Simulation summary

Formula & Symmetry & System & expt. & Functional & Mean atomic volume [Å³/atom] \\
\hline
Ca$_2$MgSbAs & Cmc2$_1$, orthorhombic & - & - & PBEsol & 26.4 \\
AuSn$_2$Bi & C2/m, monoclinic & - & - & PET-OMat-S (machine-learned potential) & 27.6 \\
Mg$_2$Y$_2$LuIn & P$\bar{3}$m1, trigonal & under biaxial strain of -0.75% in the (0001) plane & - & r²SCAN+SOC & 25.9 \\
Sc$_2$CuGa$_3$ & P3m1, trigonal & - & - & PET-OMat-S (machine-learned potential) & 17.5 \\
SrYAgSe$_3$ & Cmcm, orthorhombic & - & - & r2SCAN & 25.8 \\
WMo$_2$Se$_2$Te$_4$ & P$\bar{6}$m2, hexagonal & - & - & r²SCAN+rVV10 & 24.7 \\
MgTi & Cmme, orthorhombic & - & - & LDA & 18.2 \\
Zr3Pt6Fe2Co & C2/m & - & - & PBEsol & 15.0 \\
IrAl7 & Pmmm & - & - & HSE12s & 15.2 \\
ScAg$_4$Al & F$\bar{4}$3m, cubic & - & - & LDA & 17.5 \\
laitakarite (Bi$_4$Se$_2$S) & - & pressurized to 4.5 GPa & - & BEEF-vdW & 28.6 \\
Mo$_3$Ni$_2$ & C2/m, monoclinic & - & - & r2SCAN & 13.5 \\
LaInO3 & P63/mmc & - & LaInO3 (Pnma): volume = 13.97 Å³/atom (295 K, diffraction) & PBEsol & 15.5 \\
titanium dioxide-II & Pbcn, orthorhombic & - & TiO2 (P42/mnm): volume = 10.41 Å³/atom (diffraction) & PET-MAD-S 1.6 (machine-learned potential) & 10.2 \\
ordered Zr$_{0.5}$Ti$_{0.5}$N & Pmma, orthorhombic & - & - & PBEsol & 10.7 \\
InGaSSe & P6$_3$mc, hexagonal & - & - & rVV10 & 26.5 \\